Simulation summary

crystal & space group & case & expt. & theory & remark & result \\
\hline
Cs2MnFe3As4 & C222, no. 21 & - & - & r²SCAN & the magnetic order is undecided & magnetic moment 0.10 μB/atom \\
BiCl3 & R-3c, no. 167 & - & BiCl3 (Pna21): volume = 27.58 Å³/atom (diffraction) & r²SCAN & - & volume 29.7 Å³/atom \\
SrLaGaSnO6 & P2_1, no. 4 & wavelength: 248, thickness: 2000, diameter: 50, bias: 3, gap: HSE06, bands: semilocal, shift: 0.2 & - & AMSET (on r2SCAN's bands) & with an input set by hand & mobility of electrons in the photodiode 75.6 cm²/(V s); mobility of holes in the photodiode 5.3 cm²/(V s) \\
AgMg2AlSe4 & I-42m, no. 121 & - & - & Boltzmann equation in r2SCAN+rVV10 & - & share of the lattice thermal conductivity that is tunnelling between modes at 300 K by the Boltzmann equation in r2SCAN 3.88 %; ratio of the best direction's lattice thermal conductivity to the worst's at 300 K by the Boltzmann equation in r2SCAN 1.06; lattice thermal conductivity in r2SCAN with dispersion forces at 300 K in the worst direction 2.50 W/(m K); mean width of the phonons, as a share of their frequency, at 300 K by the Boltzmann equation in r2SCAN 2.00 %; mean lattice thermal conductivity at 300 K by the Boltzmann equation in r2SCAN 2.60 W/(m K) \\
garnet Li3Sm3Te2O12(110) slab & - & - & - & r²SCAN & - & surface energy 1.27 J/m2 \\
Ti2VC3(10-12) slab & P6_3/mmc, no. 194 & - & - & PBEsol & - & surface energy 2.72 J/m2 \\
Sr2TiTa2WO12 & P3, no. 143 & - & - & HSE06 & - & calculated band gap 5.25 eV \\
In4ZrTiSe10 & P1, no. 1 & - & - & G0W0@r2SCAN & - & electrons' onset of fast impact ionisation by G0W0 4.2 eV; holes' onset of fast impact ionisation by G0W0 2.8 eV; lifetime of electrons 15 eV above the conduction bottom by G0W0 0.54 fs; calculated band gap by G0W0, as the ionisation rates use it 1.22 eV \\